DFT results

compound  space group  case  method  result  measured
titanite-type CaSi2O5  -  -  BLYP  mean atomic volume 10.6 Å³/atom  volume 10.00 Å³/atom (diffraction)
alpha-Bi2O3  P2_1/c  on the r2SCAN structure  an optimally tuned hybrid with spin-orbit coupling  theoretical smallest valence-to-conduction band separation at the same k-point 3.43 eV  Bi2O3 (β, tetragonal, P-421c): band gap 2.58 eV